Computed values

At the r2SCAN+rVV10 level, Fm-3m VN(100) on Cmcm ScSi(001) shows a work of separation of 1.57 J/m², a shortest nearest-neighbour distance across the interface of 1.90 Å and a ΔΦ (VN relative to ScSi) of -0.0358 eV.
At the r2SCAN+rVV10 with HSE06 band edges level, P4/nmm SrTiN2(001) on Pm-3m CsHgF3(110) shows a valence band offset (SrTiN$_{2}$ relative to CsHgF$_{3}$) of 1.87 eV and a conduction band offset (SrTiN$_{2}$ relative to CsHgF$_{3}$) of 1.46 eV.
According to r2SCAN+rVV10 with HSE06 band edges, a bilayer with YOI on top of MoSTe has a conduction band offset (YOI relative to MoSTe) of 0.824 eV.
At the r2SCAN+rVV10 level, LaGaO$_{3}$(120) with a Pd(111) overlayer (remark: this method failed a lab check: a work of adhesion's change between two substrates) shows a work of separation of 1.40 J/m², a work of adhesion W$_{ad}$ (at most 2γ_metal) of 1.40 J/m² and a wetting angle of 105 deg.
At the r2SCAN+rVV10 with HSE06 band edges level, Ta$_{3}$N$_{5}$(110) with a Rb$_{2}$Se(111) overlayer shows a valence band offset (Rb$_{2}$Se relative to Ta$_{3}$N$_{5}$) of 0.0782 eV and a conduction band offset (Rb$_{2}$Se relative to Ta$_{3}$N$_{5}$) of 0.474 eV.
At the r²SCAN level, PrRu2Si2 in I4/mmm (remark: 4f moments left out) shows a magnetic moment of 0.00 μ_B/atom. In experiments on it, the saturation moment per atom is 0.54 μB (single crystal, magnetization).
At the r2SCAN+rVV10 with HSE06 band edges level, Si(111) with a SrTe(100) overlayer, fit 3 shows a valence band offset (SrTe relative to Si) of -1.38 eV and a conduction band offset (SrTe relative to Si) of -0.293 eV.
According to r2SCAN+rVV10, InSe(0001) [P-6m2] covered by cubic GeTe(111) has a work of separation of 0.341 J/m², a shortest nearest-neighbour distance across the interface of 3.32 Å and an interfacial dipole of -0.0706 eV.
At the r2SCAN+rVV10 level, CaS(100) covered by Pt(100) (remark: this method failed a lab check: work of separation) shows a work of separation of 1.76 J/m².
At the r2SCAN+rVV10 with HSE06 band edges level, TiO$_{2}$(101) [P4$_{2}$/mnm] contacted by YPt$_{2}$(111) (remark: this method failed a lab check: a barrier's change between two metals on one substrate) shows a Φ$_{Bn}$ of 0.405 eV and a Φ$_{Bp}$ of 2.97 eV.
At the r2SCAN+rVV10 level, ferroelectric orthorhombic ZrO$_{2}$(110) covered by Au(110), fit 3 (remark: this method failed a lab check: work of separation) shows a work of separation of 1.22 J/m².
According to r2SCAN+rVV10, Fd-3m C(100) on C2/c SrAl4O7(001) has a work of separation of 2.77 J/m² and a shortest nearest-neighbour distance across the interface of 1.25 Å.
At the r2SCAN+rVV10 level, LiC(112) covered by CoSi(100) (remark: this method failed a lab check: work of separation) shows a work of separation of 1.50 J/m².
According to r2SCAN+rVV10, cubic HfO$_{2}$(111) covered by TaNi$_{3}$(010) (remark: this method failed a lab check: work of separation) has a work of separation of 2.11 J/m².
According to r2SCAN+rVV10, AgAlTe$_{2}$(110) covered by NbTe$_{2}$(10-1) has a shortest nearest-neighbour distance across the interface of 3.56 Å and an interfacial dipole of 0.252 eV.
According to r²SCAN, Sc$_{4}$Pb$_{2}$O in I4/mmm, tetragonal has a K$_{0}$ of 86 GPa.
At the r2SCAN+rVV10 level, P63/mmc Nb2AlC(0001) on Fm-3m TiN(100), fit 2 shows a work of separation of 2.76 J/m², a shortest nearest-neighbour distance across the interface of 2.24 Å and a ΔΦ (Nb$_{2}$AlC relative to TiN) of 2.02 eV.
At the r2SCAN+rVV10 level, Fm-3m ZrN(100) on P212121 BaSiO3(001) (remark: this method failed a lab check: work of separation) shows a work of separation of 0.832 J/m².
According to r2SCAN+rVV10, Pm-3m RuAl(110) on Ia-3 La2O3(110) (remark: this method failed a lab check: work of separation) has a work of separation of 1.41 J/m².
At the r2SCAN+rVV10 level, Ti8N5 in P-4m2 shows an adhesion energy per unit area on α-Al2O3(0001) calculated with r2SCAN+rVV10 of 2.54 J/m² and a r2SCAN+rVV10 ratio of work of adhesion on sapphire(0001) to work of cohesion of 0.46.
At the r2SCAN+rVV10 level, La$_{2}$O$_{2}$S(0001) covered by NiAl(111) shows a shortest nearest-neighbour distance across the interface of 1.83 Å and an interfacial dipole of 2.28 eV.
According to r2SCAN+rVV10, Fd-3m YRh2(111) on P-3m1 CaMg2N2(0001) (remark: this method failed a lab check: work of separation) has a work of separation of 2.04 J/m².
At the r2SCAN+rVV10 with HSE06 band edges level, the Co(0001)–1L-SnS interface (remark: the sheet didn't stay whole; this method failed a lab check: a barrier's change between two contacts, against spectra) shows a Φ$_{Bn}$ of 0.900 eV and a Φ$_{Bp}$ of 1.24 eV.
At the r2SCAN+rVV10 level, KYS$_{2}$(10-11) covered by Sb$_{2}$S$_{3}$(101) shows a work of separation of 0.513 J/m², a shortest nearest-neighbour distance across the interface of 2.43 Å and an interfacial dipole of 1.74 eV.
According to r2SCAN+rVV10, CrN(100) covered by AlInAs$_{2}$(001) [zincblende (100)] has a work of separation of 1.13 J/m², a shortest nearest-neighbour distance across the interface of 2.24 Å and an interfacial dipole of 0.344 eV.
At the r2SCAN+rVV10 with HSE06 band edges level, cubic SrZrO$_{3}$(100) with a PbS(100) overlayer, fit 3 shows a valence band offset (PbS relative to SrZrO$_{3}$) of 2.30 eV and a conduction band offset (PbS relative to SrZrO$_{3}$) of -2.10 eV.
At the r2SCAN+rVV10 level, VIr$_{3}$(111) covered by Ir(111) shows a work of separation of 6.04 J/m², a shortest nearest-neighbour distance across the interface of 2.65 Å and a ΔΦ (Ir relative to VIr$_{3}$) of 0.159 eV.
At the r2SCAN+rVV10 level, ZnTe(100) covered by KCl(100) shows a work of separation of 0.344 J/m², a shortest nearest-neighbour distance across the interface of 2.50 Å and an interfacial dipole of -1.39 eV.
According to r2SCAN+rVV10, NbP(101) covered by In(101), fit 3 has a work of separation of 1.85 J/m², a shortest nearest-neighbour distance across the interface of 2.83 Å and a ΔΦ (In relative to NbP) of -0.601 eV.
According to r2SCAN with HSE06 band edges, Lu3W on amorphous SiO2 (remark: a learned potential made the glass; doubtful) has a Φ$_{Bp}$ of 5.98 eV.
According to r2SCAN+rVV10 with HSE06 band edges, Fm-3m NaF(100) on F-43m GaN(100) has a valence band offset (NaF relative to GaN) of -5.37 eV and a conduction band offset (NaF relative to GaN) of 0.462 eV.
At the r2SCAN+rVV10 with HSE06 band edges level, a film of rhombohedral LiCoO2 (10-14) on cubic Si (111), coincidence cell 4 shows a valence band offset (LiCoO$_{2}$ relative to Si) of -2.05 eV and a conduction band offset (LiCoO$_{2}$ relative to Si) of 1.09 eV.